crystal & symmetry & system & functional & remark & result & lab value \\
\hline
SrCaAuSi$_{3}$ & Fmmm & neutral Ca-on-Sr antisite, pure-element reservoirs, 24-atom supercell & PBEsol & - & formation energy 0.02 eV & - \\
3R beta-CuCNS & - & Fe substitutional on Cu, 1-in-8 replacement & r2SCAN & - & substitution energy 0.63 eV & - \\
Cu4CrSe4 & I-42m & neutral Cr vacancy, 36-atom cell, from the pure elements & SevenNet-l3i5 (machine-learned potential) & - & formation energy 0.63 eV & - \\
CrTe$_{2}$I & C2/m & - & MACE-MPA-0+D3(BJ) (machine-learned potential) & doubtful: it relaxed to a cell whose proportions differ from the given one's by over 8% & formation energy -0.36 eV/atom & - \\
KFeCl4 & P21/c & - & HSE06 & - & volume 31.5 Å³/atom & KFeCl4 (P21): volume 29.37 Å³/atom (293 K, diffraction) \\
Zr$_{2}$N & I4$_{1}$/amd & - & r2SCAN & - & formation energy -1.38 eV/atom & - \\
TaWS$_{3}$Se & Pm & atomically thin sheet, thickness 1 layer & vdW-DF2 & - & formation energy -0.83 eV/atom & - \\
SrMgZn$_{2}$F$_{8}$ & Cmmm & - & r2SCAN & doubtful & hole mass (harmonic mean over directions) 4.815 m_e & - \\
Cs2NaVO4 & P21/m & neutral Cu interstitial, 32-atom cell, from the pure elements & r2SCAN+D3(BJ)-ATM & doubtful: it includes the strain energy of another functional's geometry & formation energy 3.29 eV & - \\
Sc$_{4}$CSeS$_{2}$ & I4/mmm & - & r2SCAN+rVV10 & - & density of states within about 0.4 eV of the Fermi level 0.353 states/eV per atom & - \\
ZrTiGeSi3 & C2 & (100) surface, 8.7 Å film & r2SCAN & - & surface energy 1.51 J/m2 & - \\
Sc$_{2}$AuGa$_{3}$ & P3m1 & (11$\bar{2}$0) face, 10.8 Å thin film & r2SCAN+SOC & - & computed band gap 0.00 eV & - \\
TiCuAl & Imma & - & PBEsol & doubtful: it relaxed to a cell whose proportions differ from the given one's by over 8% & density of states within about 0.4 eV of the Fermi level 0.864 states/eV per atom; spin polarisation near the Fermi level -6.52 %; largest spin moment on one atom 0.703 μB & - \\
lithium chromium pyrophosphate & P2$_{1}$ & - & r2SCAN & - & computed widest gap near the Fermi level 2.765 eV; computed gap between filled and empty levels 2.765 eV & - \\
NaMoCl6 & R-3 & neutral Cl interstitial, 32-atom cell, from the pure elements & MS-B86bl & doubtful: it includes the strain energy of another functional's geometry & formation energy 1.41 eV & - \\
calcium orthostannate & Pbam & vanadium substitutional on Ca, 1-in-8 replacement & r2SCAN & - & substitution energy 2.86 eV & - \\
cubic Cs2NaAlF6 & Fm-3m & - & PBEsol & - & computed smallest direct gap 7.009 eV & - \\
Y$_{5}$PtTe$_{4}$ & I4/mmm & (110) face, 6.0 Å thin film & vdW-DF-cx & doubtful: it includes the strain energy of another functional's geometry & surface energy 0.69 J/m2 & - \\
BaSeS & Cmcm & - & PET-OMat-S+D3(BJ) (machine-learned potential) & without LO-TO splitting & highest zone-center phonon 352 cm-1 & - \\
sodium peroxide & P6$_{3}$/mmc & (11$\bar{2}$0) face, 3.7 Å thin film & r2SCAN+D4 & - & surface energy 0.72 J/m2 & - \\
Ca$_{2}$Zn$_{3}$Al & P6$_{3}$/mmc & (10$\bar{1}$0) face, 9.6 Å thin film & r2SCAN & - & density of states within about 0.2 eV of the Fermi level 0.367 states/eV per atom & - \\
TaNi & P4/nmm & (001) face, 17.3 Å thin film & PBEsol & - & density of states within about 0.2 eV of the Fermi level 0.745 states/eV per atom & - \\
HfZr$_{4}$N$_{4}$ & I4/m & Ta substitutional on Hf, 1-in-4 replacement & HSE06 & - & density of states within about 0.4 eV of the Fermi level 0.315 states/eV per atom & - \\
anti-CdI2-type dititanium oxide & P$\bar{3}$m1 & Al substitutional on Ti, 1-in-18 replacement & r2SCAN & - & density of states within about 0.4 eV of the Fermi level 0.336 states/eV per atom & - \\